Simulation summary

According to rSCAN, RbCuScF6 in P312 has a magnetization M of 0.11 Bohr magnetons per atom. At the PET-OMat-S (machine-learned potential) level, PtCo3Ni in R3m (remark: without LO-TO splitting) shows a highest optical phonon frequency at Γ of 267 cm-1. According to DFT-r2SCAN, WMnFeGa in P4222 (at 10 GPa) has a cell parameter a of 5.783 Å, a unit-cell edge length c of 5.770 Å, a mass per unit volume of 12.54 g/cm^3, a nearest-neighbor distance averaged over all atoms of 2.492 Å, a shortest Mn nearest-neighbour distance of 2.481 Å and a longest Mn–neighbour distance in the first coordination sphere of 2.524 Å. According to r2SCAN+rVV10, Mn3AlB4 in Pmmm (-2% biaxial strain in the (001) plane) (remark: doubtful) has a strain energy per atom of 7.948 meV/atom and a mean in-plane stress σ_∥ (positive = tensile) of -7.431 GPa. According to DFT-PBEsol, SrEuAg4Sn4 in P4mm has an atomic volume of 24.3 Å3/atom. At the DFT-PBEsol level, InAl2P2As in P3m1 shows an atomic volume of 22.8 Å3/atom. At the MACE-MPA-0 (machine-learned potential) level, CrAg5P in P4/mmm (remark: not the ground state) shows an atomic volume of 18.4 Å3/atom. According to DFT-PBEsol, TaOsAgO6 in P312 (-2% biaxial strain in the (0001) plane) has a magnetization M of 0.20 Bohr magnetons per atom. At the DFT-r2SCAN level, LiNbOsSn in F-43m shows a lowest Γ-point phonon frequency excluding acoustic modes (imaginary reported as negative) of 172.0 cm-1. At the r2SCAN+rVV10 level, Ge2Bi2S2Te3 in R3m shows a formation enthalpy of -0.17 eV atom⁻¹. At the DFT-PBEsol level, YCuS2 in C2/m shows a calculated band-gap energy of 1.33 eV. According to r2SCAN+D3(BJ)-ATM, Ge2H4O2SSe in Pc (at 3 GPa) has an atomic volume of 12.8 Å3/atom. At the PET-OMat-S (machine-learned potential) level, CoNiAs in F-43m shows a bulk elastic modulus of 163 GPa. According to DFT-HSE06, Mg2HfZrN4 in P2/m (-1% biaxial strain in the (001) plane) (remark: doubtful) has an electron band mass of 0.35 mₑ. At the DFT-PBEsol level, In2CO in R-3m shows a calculated band-gap energy of 0.00 eV. At the DFT-HSE06 level, Li2BeSiTe4 in P1 (+4.5% biaxial strain in the (001) plane) shows a calculated band-gap energy of 1.32 eV. At the MACE-MPA-0 (machine-learned potential) level, NiAg2CuIn2 in P3m1 shows a bulk elastic modulus of 95 GPa. At the DFT-PBEsol level, MnCo2InN in P4/mmm (-1.6% uniaxial strain along [001]) shows a mean lateral strain ε_lat of 0.292 %. At the DFT-r2SCAN level, TlNa4Cl5 in Immm shows a formation enthalpy of -1.88 eV atom⁻¹. At the DFT-PBEsol level, Mo2Ru7Co3 in Pm (+2.25% shear strain between [100] and [010]) shows a magnetization M of 0.03 Bohr magnetons per atom. At the DFT-PBEsol level, FeCoB2 in Amm2 shows an electronic DOS in a window of about ±0.2 eV centered on the Fermi energy of 0.683 states/eV per atom, an average v_F of 1.981 10⁵ m/s, a spin polarisation in the vicinity of the Fermi level of -29.87 % and a maximum local spin moment of 0.853 Bohr magnetons. At the DFT-PBEsol level, ThCr2Si2-type BaPd2As2 (at 3 GPa) (remark: without LO-TO splitting) shows a highest optical phonon frequency at Γ of 193 cm-1. At the DFT-HSE06 level, Mo2WSi3C6 in P3m1 shows a calculated band-gap energy of 0.00 eV. At the DFT-PBEsol level, β-platinum dioxide in Pnnm shows a mass per unit volume of 11.80 g/cm^3, a nearest-neighbor distance averaged over all atoms of 2.004 Å, a cell parameter a of 4.462 Å, a unit cell dimension b of 4.547 Å, a unit-cell edge length c of 3.150 Å and an average distance from the Pt site to its 6 nearest neighbors of 2.010 Å. When it is measured, a = 4.484, b = 4.539, c = 3.136 Å (experimental value quoted from Range et al. 1987, on the paper's own axes). When PtO2 (P-3m1) is measured, the density is 10.2 g/cm³.